Calculations on Sc2Mg in Cmcm with PBEsol yield a volume per atom of 23.0 Å3/atom.

With PBEsol, we obtain for trigonal NiIr₂ in No. 164 (-1% strain applied along the [112̄0] axis) a volume per atom of 12.9 Å3/atom.

With MACE-MPA-0 (machine-learned potential), we obtain for HgInSe in P-6m2 a volume per atom of 36.3 Å3/atom.

Calculations on tetragonal PdTa₂ in No. 129 (under 2 GPa pressure) with CHGNet 0.3.0 (machine-learned potential) yield a volume per atom of 17.1 Å3/atom.

Calculations on monoclinic YScO₃ in No. 11 with r²SCAN+D3(BJ) yield a volume per atom of 13.7 Å3/atom.

Calculations on monoclinic HfLi₂K₂Se₄ in No. 12 with r²SCAN+D3(BJ)-ATM yield a volume per atom of 23.7 Å3/atom.

With HISS+SOC, we obtain for trigonal Ge₄SnC₃ in No. 156 a volume per atom of 15.3 Å3/atom.

Calculations on monoclinic Pb₂Cd₂SeS₃ in No. 5 with HSE06 yield a volume per atom of 24.1 Å3/atom.

With r²SCAN+SOC, we obtain for Fr2ZnCdI6 in P-3m1 a volume per atom of 42.9 Å3/atom.

Calculations on rhombohedral silver indium ditelluride in No. 160 with HSE06 yield a volume per atom of 34.4 Å3/atom. Measurements on AgInTe2 (I-42d) find a volume of 33.02 Å³/atom (diffraction).

Calculations on tetragonal Al₂InPAs₂ in No. 119 (-2% strain applied along the [110] axis) with GFN1-xTB (tight binding) yield a volume per atom of 23.2 Å3/atom.

Calculations on α-trisilicon tetranitride in No. 159 (+1.5% (112̄0) biaxial strain) with r2SCAN yield a volume per atom of 10.7 Å3/atom. When unstrained Si3N4 (P31c) is measured, the volume is 10.49 Å³/atom (diffraction).

Calculations on rhombohedral Y₂B in No. 166 with PET-OMat-S (machine-learned potential) (remark: doubtful: it relaxed to a cell whose proportions differ from the given one's by over 8%) yield a volume per atom of 25.9 Å3/atom.

With SOGGA, we obtain for MoCoP in P-62m a volume per atom of 11.7 Å3/atom.

Calculations on ZnSiO3 in C2/m with rigid-ion Morse (force field) (remark: doubtful: it relaxed to a cell whose proportions differ from the given one's by over 8%) yield a volume per atom of 10.8 Å3/atom. Experimentally, ZnSiO3 (C2/c) has a volume of 11.05 Å³/atom (diffraction).

With LDA, we obtain for MoSi2C3 in I-4m2 a volume per atom of 11.0 Å3/atom.